Simulation summary

We ran PBEsol on B4 magnesium oxide (-3% biaxial strain in the (11-20) plane) (remark: without LO-TO splitting) and found that its top optical phonon is 561 cm-1. Experimentally, unstrained MgO (rocksalt, Fm-3m) has a highest zone-centre phonon of 396 cm⁻¹ (single crystal, 300 K, infrared spectroscopic ellipsometry). When TiPt7Si5Ge3 (Pm) is calculated with PET-OMat-S (machine-learned potential) (remark: without LO-TO splitting), the top optical phonon is 380 cm-1. When Ag2CuSb (Pmn21) is calculated with PET-OMAD-S (machine-learned potential) (remark: without LO-TO splitting), the top optical phonon is 168 cm-1. When Sr2NbPbO6 (P4/mmm) is calculated with MACE-MPA-0 (machine-learned potential) (remark: without LO-TO splitting), the top optical phonon is 620 cm-1. When CsInS3 (P21/c) is calculated with PET-OMat-S+D3(BJ) (machine-learned potential) (remark: without LO-TO splitting), the top optical phonon is 460 cm-1. When Al4NP2As (R3m) is calculated with PET-OMat-S (machine-learned potential) (remark: without LO-TO splitting), the top optical phonon is 667 cm-1. When In4GaAl2P7 (R3m) is calculated with MACE-MPA-0+D3(BJ) (machine-learned potential) (remark: without LO-TO splitting), the top optical phonon is 444 cm-1. When zinc-blende GaAs (F-43m) (+3% biaxial strain in the (001) plane, other dimensions held) is calculated with MACE-MPA-0 (machine-learned potential) (remark: without LO-TO splitting), the top optical phonon is 228 cm-1. As measured, unstrained GaAs (F-43m) has a highest zone-centre phonon of 268.2 cm⁻¹ (far-infrared ellipsometry).